Task: estimate the r²SCAN result for a monoclinic YScInN3(100) slab [C2/m, #12] (14.7 Å thin film).
Answer: theoretical VBM–CBM gap 0.87 eV

Experimentally, BAs (F-43m) has a band gap of 1.82 eV (zincblende).
Task: estimate the GW (G0W0@PBE) result for cubic BAs [F-43m].
Answer: theoretical VBM–CBM gap 1.82 eV

Q: What does PBE+D3(BJ) give for a monoclinic B3N2P(010) slab [Cm, #8] (4.0 Å thin film)?
A: The theoretical VBM–CBM gap is 0.00 eV.

Q: What does r2SCAN+D3(BJ) give for a 2D form of rhombohedral In2TeSe [R3m, #160] (2-layer slab)?
A: The theoretical VBM–CBM gap is 1.15 eV.

In the lab, BiS2 (C2/m) shows an optical gap of 1.1 eV (at an unstated temperature, by UV-Vis-NIR spectroscopy).
Q: What does GLLB-SC give for BiS2 [C2/m]?
A: The theoretical VBM–CBM gap is 1.99 eV.

Task: estimate the optB88-vdW result for monoclinic Ge2ZrTiO8 [P2/m, #10].
Answer: theoretical VBM–CBM gap 1.33 eV

Q: What does HSEsol give for the (11-20) surface of Al2PAs [P3m1] (11.9 Å film)?
A: The theoretical VBM–CBM gap is 2.27 eV.

Q: What does PW91 give for orthorhombic Ag3CuAu2In2 [Pmm2, #25]?
A: The theoretical VBM–CBM gap is 0.00 eV.